Task: estimate the DFT (PBE) result for a (0001)-cut slab of CoCu<sub>2</sub> (~13 Å thick ({111} of the parent cubic lattice), outermost Cu replaced by Mg).
Answer: net magnetic moment μ 0.51 Bohr magnetons per atom

Task: estimate the DFT (PBE) result for substitutional Bi in hcp aluminum (1-in-48 replacement) (remark: doubtful: it includes the strain energy of another functional's geometry).
Answer: energy of substitution 1.43 eV

Task: estimate the DFT (PBEsol) result for a neutral vacant Mg site (11-fold site) in Li<sub>2</sub>Mg<sub>2</sub>BiAs [#25] (36-atom supercell, referenced to the pure elements) (remark: doubtful).
Answer: defect formation enthalpy ΔH<sub>f</sub> 1.29 eV

Task: estimate the DFT (PBE) result for the (11-20) face of CoAg<sub>2</sub>Sn<sub>2</sub> [#187] (6.6 Å slab).
Answer: work function φ 4.42 eV

Task: estimate the DFT (PBE) result for WMoN [I41md].
Answer: DOS near E<sub>F</sub> (about ±0.4 eV) 0.611 states/eV per atom

Q: What does DFT (PBEsol) give for the (100) face of LaPtNiSi<sub>2</sub> [#107] (4.2 Å slab)?
A: The work function φ is 4.13 eV.

Q: What does DFT (PBEsol) give for the (100) face of Y<sub>3</sub>Ru [#62] (7.2 Å slab)?
A: The average nearest-neighbor distance ⟨d<sub>NN</sub>⟩ is 2.789 Å, the height difference between the highest and lowest nuclei in the film is 5.589 Å and the shortest interatomic contact is 2.710 Å.

Q: What does DFT (PBE) give for the (11-20) surface of MnNiAl [P63/mmc] (6.2 Å film)?
A: The DOS near E<sub>F</sub> (about ±0.2 eV) is 0.933 states/eV per atom, the degree of spin polarisation around E<sub>F</sub> is -47.28 % and the largest single-site spin moment (m<sub>max</sub>) is 3.319 Bohr magnetons.

Q: What does DFT-LDA give for a neutral Al-on-As antisite defect (3-fold site) in AlB<sub>3</sub>P<sub>2</sub>As<sub>2</sub> [#160] (cell size N<sub>atoms</sub> = 32)?
A: The avg. 1NN radial relaxation around the defect (+ outward, − inward) is 0.071 Å and the maximum host-atom displacement is 0.072 Å.

Q: What does MACE-MPA-0 (machine-learned potential) give for the (11-20) face of lutetium scandate [#156] (5.1 Å slab)?
A: The surface energy γ is 1.47 J m-2.

Task: estimate the DFT (PBE) result for a neutral O interstitial in TiWN [P3m1] (27-atom cell).
Answer: DOS near E<sub>F</sub> (about ±0.4 eV) 0.463 states/eV per atom

Q: What does PET-MAD-S 1.6 (machine-learned potential) give for ZrMoN2 [P-6m2] (remark: without LO-TO splitting)?
A: The maximum zone-center phonon frequency (no LO-TO splitting) is 601 cm-1.

Q: What does WC give for an Au-on-Cu substitution in Cu<sub>2</sub>Al<sub>3</sub> [#164] (1-in-12 replacement) (remark: doubtful: it includes the strain energy of another functional's geometry)?
A: The energy of substitution is -0.33 eV.

Task: estimate the PBE+D3(BJ) result for a 2D sheet of PbSn<sub>2</sub>O<sub>3</sub> [#11] (N = 2 layers).
Answer: cleavage energy 0.51 J m-2

Task: estimate the DFT (PBEsol) result for Fe3NiB2 [Fmm2].
Answer: V/N 8.7 Å^3/atom

Task: estimate the r2SCAN meta-GGA result for a N-on-O substitution (site 1 of 4) in scandium tantalate [#7] (x_N = 12.5%).
Answer: total spin magnetic moment of the cell 1 Bohr magnetons

Q: What does DFT (PBEsol) give for AgO [I41/a]?
A: The V/N is 13.2 Å^3/atom.
In experiments on AgO (I41/a), the volume is 13.31 Å³/atom (diffraction).

Q: What does DFT (PBE) give for In<sub>2</sub>GaN<sub>3</sub> [#119]?
A: The a-axis length is 3.441 Å, the c is 14.75 Å, the theoretical density is 6.490 g cm⁻³, the average nearest-neighbor distance ⟨d<sub>NN</sub>⟩ is 2.090 Å and the shortest interatomic contact is 2.012 Å.

Q: What does DFT (PBE) give for the (11-20) face of AlBN<sub>2</sub> [#156] (7.1 Å slab)?
A: The electron affinity (EA) is 2.51 eV.

Task: estimate the DFT-LDA result for the (11-20) face of MgScGaO<sub>4</sub> [#160] (8.2 Å slab) (remark: doubtful: the cells may differ in a second way, such as a distortion that only some of them made, so their differences needn't come from the stated change).
Answer: E<sub>vac</sub> − E<sub>VBM</sub> 6.01 eV

Task: estimate the DFT (PBEsol) result for Au<sub>2</sub>CuSn<sub>3</sub> [#164].
Answer: a-axis length 4.267 Å and c 16.04 Å

Q: What does PET-OMat-S (machine-learned potential) give for the (001) face of RuNiGe<sub>2</sub> [#4] (9.5 Å slab)?
A: The surface energy γ is 1.66 J m-2.

Task: estimate the r2SCAN meta-GGA result for ZrSnS4 [P2/m] (remark: doubtful: it includes the strain energy of another functional's geometry).
Answer: E<sub>form</sub> -1.08 eV/atom

Q: What does r2SCAN+rVV10 give for tantalum disulfide [#166]?
A: The DOS near E<sub>F</sub> (about ±0.2 eV) is 0.490 states/eV per atom.

Task: estimate the DFT (PBE) result for Ti<sub>3</sub>GeO<sub>8</sub> [#71] (remark: doubtful: the cell and its end members may not have kept one structure).
Answer: energy of mixing ΔE<sub>mix</sub> (reference states: GeO<sub>2</sub> and TiO<sub>2</sub>, both in space group P42/mnm) 18.61 meV/atom

Q: What does DFT (PBEsol) give for a neutral vacant Sn site in ordered Sn<sub>0.5</sub>Ge<sub>0.5</sub>Se<sub>2</sub> [#82] ((001) biaxial strain ε = +0.8%, 30-atom cell, relative to the pure elements)?
A: The defect formation enthalpy ΔH<sub>f</sub> is 2.53 eV.

Task: estimate the DFT (PBE) result for a neutral vacant Cl site in FePCl [#31] (cell size N<sub>atoms</sub> = 24).
Answer: avg. 1NN radial relaxation around the defect (+ outward, − inward) 0.091 Å and maximum host-atom displacement 0.129 Å

Q: What does DFT (PBE) give for a Bi-on-Pb substitution in Ca<sub>3</sub>PbF<sub>8</sub> [#123] (1-in-4 replacement)?
A: The energy of substitution is 2.47 eV.

Task: estimate the vdW-DF-C09 result for the (010) face of ordered CuIn<sub>0.5</sub>Al<sub>0.5</sub>O<sub>2</sub> [#12] (7.6 Å slab) (remark: doubtful: it includes the strain energy of another functional's geometry).
Answer: surface energy γ 1.29 J m-2

Task: estimate the PW91 result for a neutral vacant Be site in wurtzite beryllium oxide (+2.4% biaxial strain in the (0001) plane, 36-atom supercell).
Answer: calculated max. energy gap near E<sub>F</sub> 6.629 eV and calculated HOMO-LUMO energy gap ΔE<sub>HL</sub> 0.000 eV
In the lab, undoped BeO (P63mc) shows a band gap of 10.6 eV.

Task: estimate the PBE0@PBE result for the (0001) face of hexagonal lithium antimonide (16.7 Å slab).
Answer: E<sub>vac</sub> − E<sub>VBM</sub> 3.80 eV
In the lab, Li3Sb (α, Na3As type, P63/mmc) shows an ionisation energy of 3.9 eV (photoemissive threshold).

Task: estimate the DFT (PBEsol) result for Sr3Zr2RuO9 [P-3m1].
Answer: bulk modulus 174 GPa